First-principles data

an optimally tuned hybrid predicts that δ-dierbium trisulfide (P2$_{1}$/m) (on the r2SCAN structure) (remark: 4f levels left out) has a theoretical lowest direct bandgap of 2.85 eV. Experiment gives it a band gap of 2.58 eV (monoclinic, single crystal).
vdW-DF3-opt2 predicts that C15 yttrium dialuminide has an a of 7.833 angstrom. In the lab, YAl2 (Fd-3m) shows a = 7.863 Å (powder XRD).
DD-r2SCANH with spin-orbit coupling predicts that rhombohedral bismuth(III) iodide (on the r2SCAN+rVV10 structure) has a theoretical lowest direct bandgap of 2.28 eV. In the lab, it shows a smallest direct gap of 1.96 eV (single crystal, spectroscopic ellipsometry).
RPBE gives Fe7C3 (Pnma) a magnetic moment per atom of 1.26 μ_B/atom.
B3LYP gives gamma-Ni$_{31}$Si$_{12}$ an elastic stiffness constant C$_{33}$ of 233 GPa, an elastic stiffness constant C$_{44}$ of 48.3 GPa and an elastic stiffness constant C$_{66}$ of 46.4 GPa.
DFT-HSE06 gives L12 TaRh3 (Pm-3m) a magnetic moment per atom of 0.00 μ_B/atom.
BLYP gives XA-type CoFe$_{2}$Si an atomic volume of 11.5 Å3/atom.
AM05 predicts that NaClO3 (P213) has an elastic stiffness constant C$_{33}$ of 39.8 GPa, an elastic stiffness constant C$_{44}$ of 10.8 GPa and an elastic stiffness constant C$_{66}$ of 10.8 GPa. Experimentally, it has a C44 of 12 GPa (single crystal, diffuse X-ray scattering).
DFT (LDA) gives potassium enneahydridorhenate (K$_{2}$ReH$_{9}$) (P$\bar{6}$2m) an atomic volume of 11.0 Å3/atom. Measurements on it find a volume of 12.30 Å³/atom (diffraction).
revTPSS predicts that Ru$_{2}$USi$_{2}$ (I4/mmm) (remark: in its own antiferromagnetic order) has a magnetic moment per atom of 0.00 μ_B/atom.
HSE06+D3 gives mullite-type Ga$_{4}$Bi$_{2}$O$_{9}$ an enthalpy of formation of -1.76 eV/atom.
SCAN predicts that strontium chromate(VI) (SrCrO$_{4}$) (P2$_{1}$/c) has an atomic volume of 14.1 Å3/atom. Experiment gives SrCrO4 (P21/c) a volume of 14.26 Å³/atom (diffraction).